CdCl2-type FeCl$_2$ by PBEsol+U (remark: on the crystal relaxed again in that, with a U of 3.5 eV on Fe; relaxed again into space group R-3m) -> static dielectric constant 6
zinc-blende BP (F-43m) by DFT-PBEsol (remark: without LO-TO splitting) -> highest-frequency Γ mode without LO–TO splitting 812 1/cm [expt.: highest zone-centre phonon = 794 cm⁻¹ (zinc blende, 300 K, Raman scattering)]
K2CuGa3Se6 (C2/c) by B3LYP -> computed direct band gap 2.36 eV
spinel FeCr$_2$O$_4$ by DFT (LDA) -> magnetization M 0.1 μB per atom [expt.: saturation moment per atom = 0.11 μB (spinel)]
orthorhombic Rb$_2$CuCl$_4$ (Cmce, #64) by vdW-DF3-opt2 -> lattice parameter a 15.642 Å, length of lattice vector b 6.993 Å, unit-cell edge length c 6.993 Å [expt.: a = 15.534, b = 7.197, c = 7.187 Å (diffraction, on the paper's own axes)]
α-La$_2$S$_3$ by DFT-PBEsol -> P-wave velocity 4.97 km/s, shear wave velocity 2.70 km/s, Debye characteristic temperature 309 K [expt.: Debye temperature = 317 K (α)]
NiSO4·H2O (C2/c) by r2SCAN+D3 -> second-order elastic constant C$_{33}$ 105 GPa, second-order elastic constant C$_{44}$ 37.8 GPa, second-order elastic constant C$_{66}$ 19.3 GPa
C15 Laves phase TaV$_2$ by RPBE -> mean atomic volume 15 Å³ per atom [expt.: volume = 15.29 Å³/atom (diffraction)]
monoclinic KInSe$_2$ (C2/c, #15) by DFT-PBEsol -> mean atomic volume 31 Å³ per atom [expt.: volume = 31.17 Å³/atom (diffraction)]
gupeiite (Fe$_3$Si) by optB88-vdW -> P-wave velocity 6.83 km/s, shear wave velocity 3.57 km/s, Debye characteristic temperature 528 K [expt.: Debye temperature = 437 K (calorimetric)]
tetragonal spinel LiZnNbO$_4$ by r2SCAN+D3 -> static dielectric constant 16 [expt.: static permittivity = 14.6 (powder, microwave resonance at 8.7 GHz)]
sylvanite (AgAuTe$_4$) by PBE+D3 -> second-order elastic constant C$_{33}$ 101 GPa, second-order elastic constant C$_{44}$ 18.9 GPa, second-order elastic constant C$_{66}$ 39.5 GPa
Ru2VSi (Fm-3m) by PBE0 -> lattice parameter a 5.886 Å
Ba2YGaTe5 (Cmc21) by vdW-DF3-opt2 -> lattice parameter a 4.476 Å, length of lattice vector b 20.059 Å, unit-cell edge length c 13.982 Å [expt.: a = 4.441, b = 20.035, c = 14.053 Å (153 K, diffraction, on the paper's own axes)]
calcite-type manganese carbonate by HSEsol (remark: in its own antiferromagnetic order) -> magnetization M 0.0 μB per atom
monoclinic CuP$_2$ (P2$_1$/c, #14) by r2SCANh -> mean atomic volume 16 Å³ per atom [expt.: volume = 16.14 Å³/atom (diffraction)]
tetragonal La$_3$Si$_2$ (P4/mbm, #127) by DFT-r2SCAN -> mean atomic volume 28 Å³ per atom
orthorhombic YAu$_3$ (Pmmn, #59) by r2SCAN0 -> lattice parameter a 4.989 Å, length of lattice vector b 6.244 Å, unit-cell edge length c 5.071 Å
AuCu3-type TmPt$_3$ by HSE06+D3 -> mean atomic volume 16 Å³ per atom [expt.: volume = 16.48 Å³/atom (diffraction)]
KCl by optB88-vdW (remark: without LO-TO splitting) -> highest-frequency Γ mode without LO–TO splitting 152 1/cm [expt.: highest zone-centre phonon = 145.4 cm⁻¹]
nantokite (CuCl), on the r2SCAN structure by B3LYP -> computed direct band gap 2.71 eV [expt.: band gap = 3.4 eV (4 K)]
cubic BeTe (F$\bar{4}$3m, #216) by rev-vdW-DF2 -> isotropic modulus of rigidity 40.3 GPa, E (polycrystalline average) 98.0 GPa, isotropic Poisson's ratio 0.217, second-order elastic constant C$_{11}$ 96.8 GPa, second-order elastic constant C$_{12}$ 38.2 GPa, second-order elastic constant C$_{13}$ 38.2 GPa [expt.: BeTe (F-43m): C11 = 89 GPa (film, Raman frequencies of folded acoustic phonons)]
orthorhombic SmBiW$_2$O$_9$ (Pnma, #62) by B3LYP (remark: 4f levels left out) -> computed direct band gap 4.74 eV
Cr3Si (Pm-3n) by DFT-r2SCAN -> bulk modulus 147 GPa
KOs2O6 (Fd-3m) by B3LYP -> spin contribution to the Os magnetic moment 0.89 Bohr magnetons
tetragonal BiOI (P4/nmm) by DFT-r2SCAN -> mean atomic volume 26 Å³ per atom [expt.: volume = 24.16 Å³/atom (diffraction)]
MnSn2 (I4/mcm) by SCAN (remark: in its own antiferromagnetic order) -> magnetization M 0.0 μB per atom
CrB-type ScSi (Cmcm, #63) by PBE0 -> mean atomic volume 18 Å³ per atom
rutile-type FeF$_2$ by vdW-DF3-opt2 -> isotropic modulus of rigidity 31.4 GPa, E (polycrystalline average) 85.6 GPa, isotropic Poisson's ratio 0.363, second-order elastic constant C$_{11}$ 117 GPa, second-order elastic constant C$_{12}$ 95.8 GPa, second-order elastic constant C$_{13}$ 88.1 GPa [expt.: C11 = 121.1 GPa (298 K), C12 = 98.7 GPa (at 1.5 K), C13 = 93 GPa (at 1.5 K)]
hexagonal Na$_3$Sb, on the r2SCAN+rVV10 structure by an optimally tuned hybrid with spin-orbit coupling -> computed E$_{gap}$ 1.3 eV [expt.: band gap = 1.1 eV (α)]
monoclinic SbTeI (C2/m, #12) by BEEF-vdW -> formation enthalpy -0.2 eV/atom [expt.: formation enthalpy = -55.9 kJ/mol, or -0.193 eV per atom (at 298 K, by electromotive force measurements)]
γ′-Ni$_3$Al by PBE0 -> isotropic modulus of rigidity 90.9 GPa, E (polycrystalline average) 234 GPa, isotropic Poisson's ratio 0.290, second-order elastic constant C$_{11}$ 249 GPa, second-order elastic constant C$_{12}$ 155 GPa, second-order elastic constant C$_{13}$ 155 GPa [expt.: shear modulus = 77.8 GPa (L1_2), Young's modulus = 201 GPa (γ', polycrystalline average), Poisson's ratio = 0.305 (polycrystal, 298 K), C11 = 230 GPa, C12 = 148 GPa (L1_2, single crystal, 298 K)]